Within r²SCAN, HfNb₅CN₅ (P3m1) (P = 12 GPa) is found to have a relative volume change of -3.869 %.
Mn₂OSe (P4̄m2) (+2% biaxial strain parallel to (001)) was studied in PBEsol, where its strain component in the direction normal to (001) equals -3.083 %.
Within PBE+D3(BJ), Hf3V2S2Se8 (P3m1) is found to have a lattice parameter a of 3.567 Å, a unit-cell edge length c of 29.34 Å, a mass density of 6.849 g/cm³, a mean distance to the closest neighbouring atom of 2.563 Å, a minimum distance from V to its nearest neighbors of 2.401 Å and a longest V–X distance (X = first-shell neighbor) of 2.555 Å.
LaBiLu₂O₆ (P3̄m1) was studied in PBE (remark: doubtful), where its computed E_g (direct) equals 2.080 eV.
Cu₃Bi₃Sn₂ (P4mm) was studied in r²SCAN, where its formation energy per atom equals 0.3 eV atom⁻¹.
A two-dimensional structure of TaMoSe₄ (uniaxial strain of -1% in the sheet plane, transverse to the shortest primitive vector) was studied in PBEsol, where its work function Φ equals 5.5 eV.
Within r²SCAN, PbSc₂TiO₆ (R32) (P = 3 GPa) is found to have a lattice parameter a of 5.556 Å, a unit-cell edge length c of 14.04 Å, a mass density of 5.850 g/cm³, a mean distance to the closest neighbouring atom of 1.969 Å, a minimum distance from O to its nearest neighbors of 1.830 Å and a longest O–X distance (X = first-shell neighbor) of 2.001 Å.
Within r2SCAN+D3(BJ), MgCdZnS3 (P3m1) (+2.4% biaxial strain in the (0001) plane) is found to have a computed band gap of 2.1 eV.
Ag₂NiSn (Pmn2₁) (-0.8% biaxial strain parallel to (010)) was studied in PBEsol, where its DOS within ~0.2 eV of E_F equals 0.468 states/eV per atom, its E_strain equals 0.807 meV/atom and its mean in-plane stress (negative in compression) equals -0.911 GPa.
GeSb2Se2Te2 (I-4m2) (at 1 GPa) was studied in r²SCAN, where its relative volume change equals -1.909 %.
AlIn3O6 (R3) was studied in LDA, where its formation energy per atom equals -2.3 eV atom⁻¹.
CoNi₂Cu (P6̄m2) was studied in r²SCAN, where its DOS within ~0.2 eV of E_F equals 0.986 states/eV per atom, its mean carrier speed at the Fermi energy equals 3.473 10⁵ m/s, its degree of spin polarisation around E_F equals -70.27 % and its highest spin magnetic moment among all atomic sites equals 1.992 Bohr magnetons.
SbNiO₃ (P4mm) was studied in LDA (remark: doubtful: it includes the strain energy of another functional's geometry), where its formation energy per atom equals -1.0 eV atom⁻¹.
BaSrZr₂O₆ (P4/mmm) was studied in HSE06@PBE, where its computed band gap equals 5.1 eV.
MoSeTe (R3m) (-1% biaxial strain parallel to (0001)) was studied in GW (G₀W₀@PBE), where its computed band gap equals 0.8 eV.
BAs (P6̄m2) was studied in LDA (remark: doubtful: it includes the strain energy of another functional's geometry), where its formation energy per atom equals 0.4 eV atom⁻¹.
Within HSE06, CsKPb2I6 (P4/mmm) is found to have a computed band gap of 1.9 eV.
Within SCAN, TiSiO₄ (P3̄m1) is found to have a m_e* of 1.28 m_0.
Within SevenNet-l3i5 (machine-learned potential), Ba2RuTaO6 (P4/mmm) is found to have a G_H of 75.32 GPa, a Young's modulus E in the Hill approximation of 195.5 GPa, a c11 of 291.9 GPa, a c12 of 114.7 GPa, a c13 of 107.0 GPa and a c33 of 222.2 GPa.
Sn₂CTe₆ (C222) was studied in PBE, where its atomic volume equals 45 A^3/atom.
Sn₄S₅Se₃ (R3m) (uniaxial strain ∥ [11̄00]: -2.25%) was studied in PET-OMAD-S (machine-learned potential), where its E_strain equals 2.595 meV/atom and its uniaxial stress σ (positive in tension) equals -1.552 GPa.
CoNiAl₂ (P4/mmm) (+2% biaxial strain parallel to (001)) was studied in LDA, where its DOS within ~0.2 eV of E_F equals 0.620 states/eV per atom, its mean carrier speed at the Fermi energy equals 3.669 10⁵ m/s, its degree of spin polarisation around E_F equals 7.90 % and its highest spin magnetic moment among all atomic sites equals 0.265 Bohr magnetons.
Within PBE+U, Co₄Ga₂O₇ (P6₃/mmc) is found to have an atomic volume of 12 A^3/atom.
Within r²SCAN, PbWO5 (Pm) is found to have a m_e* of 0.54 m_0.
PdBr₂ (C2/c) ([001]–[010] shear strain: +3.6%) was studied in PBE+D3(BJ), where its mean distance to the closest neighbouring atom equals 2.452 Å, its minimum distance from Pd to its nearest neighbors equals 2.452 Å and its longest Pd–X distance (X = first-shell neighbor) equals 2.457 Å.
cubic perovskite SrTiO₃ was studied in rigid-ion Morse (force field), where its atomic volume equals 12 A^3/atom. Experiment gives it a volume of 11.91 Å³/atom (diffraction).
LuH2Cl (P6/mmm) (on the lattice of YH2Cl) was studied in PBE, where its lowest zone-center optical phonon frequency (negative if imaginary) equals 60.44 cm⁻¹.
Within TPSS, L11 NiCu (remark: doubtful) is found to have a magnetic moment per atom of 0.1 μB/atom.
Mo2Rh3 (P-3m1) was studied in r²SCAN, where its DOS within ~0.2 eV of E_F equals 1.277 states/eV per atom.
Hf₂CAl (Imm2) was studied in r²SCAN, where its DOS within ~0.2 eV of E_F equals 0.564 states/eV per atom and its mean carrier speed at the Fermi energy equals 3.037 10⁵ m/s.
Ge2BiSbS5 (Cm) (-1% uniaxial strain along [001]) was studied in HSE06@PBE, where its computed band gap equals 0.6 eV.
Within HSE06@PBE, Hf₃ZrO₈ (Amm2) is found to have a computed band gap of 6.4 eV.